First-principles data

- W2Mo2STe7 [Cm]: r²SCAN+rVV10 length of lattice vector a 28.91 Å, unit-cell edge length b 3.494 Å, lattice constant c 6.050 Å, theoretical density 8.249 g/cm3, average distance from each atom to its closest neighbor 2.647 Å, average distance from S to its 3 nearest neighbors 2.439 Å
- Sc2ZnVO6 [P1], nitrogen replacing oxygen (N(O)) (site 3 of 6), 1 in every 18 substituted: vdW-DF-C09 (remark: doubtful: it includes the strain energy of another functional's geometry) substitution energy E_sub 3.15 eV
- CsKZnSn [Ama2], (010) facet, t_film = 12.3 Å: r2SCAN average distance from each atom to its closest neighbor 3.090 Å, film thickness (nucleus to nucleus) 12.99 Å, minimum nearest-neighbour distance 2.571 Å
- W8Mo [I4/mmm], neutral nitrogen at an interstitial site (N(i)), 27-atom host supercell: r²SCAN-L N(E) within ~0.4 eV of E_F 0.548 states/eV per atom
- SrLaPt2As2 [P-3m1], (11-20) facet, t_film = 6.4 Å: r²SCAN+SOC calculated energy band gap 0.00 eV
- Ti2NbMo3 [Amm2]: HISS N(E) within ~0.2 eV of E_F 0.611 states/eV per atom
- MoRuAl [I4mm], (110) surface, 6.2 Å film: r2SCAN vacuum work function 4.50 eV
- Al10As8BiP [P-4]: PET-OMat-S+D3(BJ) (machine-learned potential) v_t (polycrystal) 3.137 km/s, θ_D from elastic constants 363.8 K
- Hf4ZnC2Sb [P-6m2]: PBEsol N(E) within ~0.4 eV of E_F 0.477 states/eV per atom
- CrPd14Te [P4/mmm], neutral vacant palladium site (VPd) (site 1 of 5), 32-atom host supercell: OFR2 N(E) within ~0.4 eV of E_F 1.251 states/eV per atom, spin polarisation in the vicinity of the Fermi level 16.90 %, maximum local spin moment 3.276 μB
- RhNi4Cu4 [I4/mmm]: PBEsol mean atomic volume 11.1 Å3/atom
- Mg4RhAu2Ag [R-3m]: PBEsol mean atomic volume 16.6 Å3/atom
- ZrS2 [Fd-3m], (001) surface, 12.9 Å film: HSE06 IP 6.45 eV; vs measured: ZrS2 (P-3m1): ionisation energy = 6.9 eV (single crystal, (001) face, photoemission threshold)
- CdHgZn3Te5 [R3m], (11-20) facet, t_film = 4.4 Å: PET-OMat-S (machine-learned potential) E_surf 0.14 J/m^2
- ordered Ga0.75Al0.25N [R3m], (11-20) facet, t_film = 4.7 Å: optB88-vdW (remark: doubtful: it includes the strain energy of another functional's geometry) E_surf 2.29 J/m^2
- InP [P42/mnm], (100) surface, 10.8 Å film: LDA IP 5.42 eV; vs measured: InP (F-43m): ionisation energy = 5.65 eV ((100) face, cleaned and annealed surface, UV photoemission)
- Ce4N2Se3 [C2/c]: HSE06 magnetic moment per atom 0.44 μB/atom
- VSnS2Se2 [Pm]: rev-vdW-DF2 magnetic moment per atom 0.10 μB/atom
- scheelite LuVO4: PBEsol ΔH_f -3.02 eV atom⁻¹
- TaNbO5 [Cc], neutral vacant niobium site (VNb), 28-atom host supercell: LDA calculated HOMO-LUMO energy gap ΔE_HL 0.215 eV
- Ti3Ir2Pt [P4/mmm], (101) facet, t_film = 11.1 Å: PBEsol N(E) within ~0.2 eV of E_F 0.980 states/eV per atom
- MgNi2Al [Fm-3m], neutral carbon at an interstitial site (C(i)), 32-atom host supercell: r2SCAN N(E) within ~0.4 eV of E_F 0.465 states/eV per atom
- PbClBr [Pnma]: HISS calculated maximum bandgap in the neighbourhood of the Fermi energy 4.742 eV, calculated HOMO-LUMO energy gap ΔE_HL 4.742 eV
- Ca2LaTaO6 [C2/m]: r2SCAN mean atomic volume 14.3 Å3/atom
- MgPd2Cu [P4/mmm], neutral vacant magnesium site (VMg), 32-atom host supercell: r²SCAN+SOC N(E) within ~0.4 eV of E_F 0.266 states/eV per atom
- ordered In0.625Al0.375As [Pm], neutral vacant indium site (VIn) (site 5 of 5), 32-atom host supercell: PBEsol mean radial shift ⟨Δr⟩ of the defect's first neighbours (negative if inward) -0.320 Å, max. displacement of host atoms 0.726 Å
- Hf2ZrS2Se4 [C2/m], two-dimensional crystal, 1 monolayer: HSE06+D3 cleaving energy 0.24 J/m^2
- TiNbTa8Mo2 [P-1]: BLYP (remark: doubtful: it includes the strain energy of another functional's geometry) enthalpy of mixing ΔH_mix from the C2/m end members NbTa4Mo and TiTa4Mo 1.140 meV atom⁻¹
- Nb2WMoSi8 [Cmm2]: BEEF-vdW N(E) within ~0.4 eV of E_F 0.265 states/eV per atom
- Ru2O5 [C2/c], phosphorus replacing oxygen (PO) (site 2 of 3), 1 in every 20 substituted: BLYP N(E) within ~0.4 eV of E_F 0.638 states/eV per atom
- Te [Pm-3m]: r²SCAN+D3(BJ)+SOC N(E) within ~0.2 eV of E_F 0.540 states/eV per atom, ⟨v_F⟩ 15.00 10⁵ m/s
- Co2NiCu [I-4m2], (100) facet, t_film = 5.3 Å: HSE12s calculated energy band gap 0.00 eV